Ga2PAs [Pmc21], (1 1 0) surface, slab thickness = 3.4 Å by HSE06@PBE -> ionization energy 5.9 eV
GaAl2P3 [Imm2], (010) surface, 11.6 Å film by DFT (PBEsol) -> ionization energy 5.6 eV
Ge2SSe [Pmc21], sheet, 2 layers by rVV10 (remark: doubtful) -> ionization energy 4.8 eV; vs measured: Ge2SSe (alloy, Pnma): ionisation energy = 5.6 eV (XPS)
zincblende zinc oxide, (1 1 0) surface, slab thickness = 4.8 Å by DFT (PBEsol) -> ionization energy 5.9 eV; vs measured: ZnO (P63mc): ionisation energy = 8 eV (approximate)
InGaSSe [R3m], sheet, 2 layers by PBE+D3(BJ) (remark: doubtful) -> ionization energy 5.3 eV
3R-molybdenum disulfide [R3m], 2D slab, N = 2 layers by DFT (LDA) (remark: doubtful) -> ionization energy 5.6 eV; vs measured: MoS2 (2H monolayer, P63/mmc): ionisation energy = 6.02 eV (monolayer, UPS)
YSc2InN4 [I-4m2], (1 0 0) surface, slab thickness = 4.6 Å by DFT (PBEsol) -> ionization energy 3.6 eV
BaZrO3 (barium zirconate) [I4/mcm], (1 0 0) surface, slab thickness = 11.9 Å by DFT (PBE) -> ionization energy 5.9 eV
Mg3ZnO4 [P4/mmm], (110) surface, 8.5 Å film by PBE+D3(BJ) -> ionization energy 4.8 eV
CdSe (cadmium selenide) [P63/mmc], (11-20) surface, slab thickness = 6.1 Å by DFT (PBEsol) -> ionization energy 5.7 eV; vs measured: CdSe (P63mc): ionisation energy = 6.62 eV (photoemission)
MgCd3S2Te2 [R3m], (11-20) surface, slab thickness = 10.8 Å by DFT (PBE) -> ionization energy 5.4 eV
Ag4BrClI2 [I4mm], 2D slab, number of layers: 1 by PBE0@PBE (remark: doubtful) -> ionization energy 7.5 eV
BiSbO4 [Cmmm], (010) surface, 7.4 Å film by DFT (PBE) -> ionization energy 6.1 eV
SnPtSe3S, sheet by PBE0@PBE -> ionization energy 6.3 eV
SnGeO4 [I41/a], (0 0 1) surface, slab thickness = 8.2 Å by DFT (PBE) -> ionization energy 7.8 eV
Pt3Se2S4, 2D slab by MS2 -> ionization energy 6.3 eV
zincblende zinc sulfide, (1 1 0) surface, slab thickness = 9.5 Å by PBE+D3(BJ) -> ionization energy 6.0 eV; vs measured: ionisation energy = 7.5 eV ((110) face, photoemission)
H5As3O10 (triarsenic acid) [P-1], 2D slab, N = 2 layers by WC -> ionization energy 7.4 eV
SrBiSbO6 [P312], (11-20) surface, slab thickness = 10.9 Å by PBE+D3(BJ) -> ionization energy 7.0 eV
AgTlSe [Pnma], (0 1 0) surface, slab thickness = 4.6 Å by PBE0@PBE -> ionization energy 4.9 eV
CdIn2Se4 (cadmium indium selenide) [I-42m], (1 0 1) surface, slab thickness = 10.6 Å by revTPSS -> ionization energy 5.9 eV
rocksalt lithium chloride, (0 0 1) surface, slab thickness = 7.7 Å by r²SCAN+D3(BJ) -> ionization energy 7.3 eV
YSc2N3 [Cmcm], (0 0 1) surface, slab thickness = 11.7 Å by B3LYP -> ionization energy 3.9 eV
GeSc2SeTe3 [Imm2], (0 1 0) surface, slab thickness = 8.8 Å by HSE03 -> ionization energy 4.8 eV
SiO2 (silica), (0001) thin film, ≈7 Å thick, O → Se substitution at the outermost O sites by HSE06@PBE -> ionization energy 7.1 eV
GeTe, sheet by DFT (PBE) -> ionization energy 4.3 eV
InGaSb2 [P3m1], (11-20) surface, slab thickness = 8.9 Å by DFT (r2SCAN) -> ionization energy 5.0 eV
SbGaSe2Te [R3m], 2D slab, number of layers: 1 by PBEsol+D3 (remark: doubtful) -> ionization energy 4.5 eV
TiSnS4 [P2/m], 2D slab, number of layers: 1 by PBE+D3(BJ) -> ionization energy 6.3 eV
gamma-gallium selenide, 2D slab, N = 4 layers by DFT (PBE) (remark: doubtful) -> ionization energy 5.3 eV; vs measured: GaSe (phase not stated): ionisation energy = 5.4 eV
cubic lithium sulfide, (1 1 0) surface, slab thickness = 10.1 Å by rSCAN -> ionization energy 5.7 eV
matlockite (PbFCl) [P4/nmm], (100) surface, 4.1 Å film by RPBE -> ionization energy 7.0 eV